{"formula": "CrCaF5", "sg": "C2/c, #15", "xc": "r2SCAN", "largest local magnetic moment (spin contribution) [μ_B]": 2.850}
{"formula": "Hf2NbTi3C6", "sg": "C2/m", "case": "-3.6% biaxial strain in the (001) plane", "xc": "MACE-MPA-0 (machine-learned potential)", "volume per atom [Å^3/atom]": 10.6}
{"formula": "TiHfN2", "sg": "P-3m1, #164", "xc": "PBE", "electronic density of states near the Fermi level (within about 0.2 eV) [states/eV per atom]": 0.417, "Fermi-surface average of v_F [10⁵ m/s]": 4.073}
{"formula": "YGe2SbSe5", "sg": "P3m1", "xc": "HSE06", "calculated E_g (direct) [eV]": 1.050}
{"formula": "Nd2Co2Pt6As", "sg": "Amm2", "xc": "PBE", "volume per atom [Å^3/atom]": 18.2}
{"formula": "WTeO6", "sg": "P4/mbm, #127", "xc": "PBEsol", "ΔH_f [eV per atom]": -1.53}
{"formula": "Al2LuScO6", "sg": "P-3m1, #164", "xc": "r2SCAN", "minimum optical phonon frequency ω_min at the Γ point (imaginary modes negative) [cm-1]": 107.4}
{"formula": "hexagonal GST", "sg": "P-3m1, #164", "case": "(0001) plane strained biaxially by -1%", "xc": "rev-vdW-DF2", "a-axis length [Å]": 4.226, "cell parameter along the c axis [Å]": 17.33, "ρ [g/cm3]": 6.360, "average nearest-neighbor distance ⟨d_NN⟩ [Å]": 2.981, "shortest Sb–neighbor distance in the first coordination shell [Å]": 2.995, "first-shell Sb bond distance (max.) [Å]": 3.186, "lab value": "unstrained Ge2Sb2Te5 (hexagonal, P-3m1): a = 4.225, c = 17.239 Å; unstrained Ge2Sb2Te5 (trigonal, P-3m1): density 6.35 g/cm³ (single crystal, X-ray density)"}
{"formula": "Mg5S4Se", "sg": "R3m, #160", "xc": "PBEsol", "average electron effective mass [m_0]": 0.24}
{"formula": "wurtzite zinc sulphide", "case": "(11-20) plane strained biaxially by -1.2%", "xc": "revPBE", "remark": "doubtful", "mean in-plane stress (negative in compression) [GPa]": -1.414}
{"formula": "BVO4", "sg": "I-4", "case": "+1.6% uniaxial strain along [110], other dimensions held", "xc": "vdW-DF", "remark": "doubtful", "average electron effective mass [m_0]": 2.91}
{"formula": "NiAs-type CuSn", "xc": "PBE", "minimum optical phonon frequency ω_min at the Γ point (imaginary modes negative) [cm-1]": 105.4}
{"formula": "Mo2SeTe3", "sg": "Pm, #6", "case": "(001) plane strained biaxially by +2%, remaining dimensions unchanged", "xc": "LDA", "calculated bandgap energy [eV]": 0.00}
{"formula": "NbWCN", "sg": "P4/mmm, #123", "xc": "LDA", "remark": "doubtful", "Fermi-surface average of v_F [10⁵ m/s]": 6.172}
{"formula": "Ni3Co4Mn", "sg": "P-4m2, #115", "case": "(100) plane strained biaxially by +3%, remaining dimensions unchanged", "xc": "PBEsol", "calculated bandgap energy [eV]": 0.00}
{"formula": "NbHfC2", "sg": "Fmmm, #69", "xc": "RPBE", "electronic density of states near the Fermi level (within about 0.4 eV) [states/eV per atom]": 0.287}
{"formula": "AlSb", "sg": "P4/nmm", "xc": "optB88-vdW", "volume per atom [Å^3/atom]": 23.7, "lab value": "AlSb (F-43m): volume 28.86 Å³/atom (diffraction)"}
{"formula": "Pd4Fe", "sg": "R-3m, #166", "xc": "MACE-MPA-0 (machine-learned potential)", "minimum optical phonon frequency ω_min at the Γ point (imaginary modes negative) [cm-1]": 56.76}
{"formula": "Nb2ZrHfO8", "sg": "Pm, #6", "xc": "MACE-MPA-0 (machine-learned potential)", "volume per atom [Å^3/atom]": 12.7}
{"formula": "MoW2NbS8", "sg": "P3m1, #156", "case": "pressurized to 4 GPa", "xc": "PBE+D3(BJ)", "remark": "doubtful", "electronic density of states near the Fermi level (within about 0.4 eV) [states/eV per atom]": 0.185}
{"formula": "GeTeO4", "sg": "Cmmm, #65", "xc": "PBE", "calculated bandgap energy [eV]": 0.63}
{"formula": "WRuCN", "sg": "P-6m2, #187", "case": "pressurized to 9 GPa", "xc": "r2SCAN", "calculated bandgap energy [eV]": 0.00}
{"formula": "SiTe3O", "sg": "Cm, #8", "xc": "r2SCAN+rVV10", "remark": "doubtful: it includes the strain energy of another functional's geometry", "ΔH_f [eV per atom]": -0.05}
{"formula": "FeMnTi2", "sg": "P4/mmm, #123", "xc": "PBE", "electronic density of states near the Fermi level (within about 0.2 eV) [states/eV per atom]": 0.591, "Fermi-surface average of v_F [10⁵ m/s]": 4.077, "spin polarization near E_F [%]": -41.80, "largest local magnetic moment (spin contribution) [μ_B]": 0.670}